Computed values

| formula | space group | system | observed | functional | result |
|---|---|---|---|---|---|
| monoclinic C10H24N2NiO6 | C2 | at 1 GPa | C10H24N2NiO6 (C2) at ambient pressure: volume = 8.98 Å³/atom (293 K, diffraction) | rVV10 | atomic volume 8.1 Å^3/atom |
| orthorhombic scandium niobium oxide ScNbO4 | Cmmm | -0.8% uniaxial strain along [100] | unstrained ScNbO4 (monoclinic wolframite-type, P2/c): band gap = 4.8 eV (powder, UV-vis diffuse reflectance) | DSH | calculated Eg^dir 4.471 eV |
| monoclinic SnTiCa2PN3 | Pm | - | - | DFT-HSE06 | atomic volume 14.8 Å^3/atom |
| C54 TiGe2 | Fddd | - | - | DFT-PBEsol | DOS within ~0.2 eV of EF 0.360 states/eV per atom |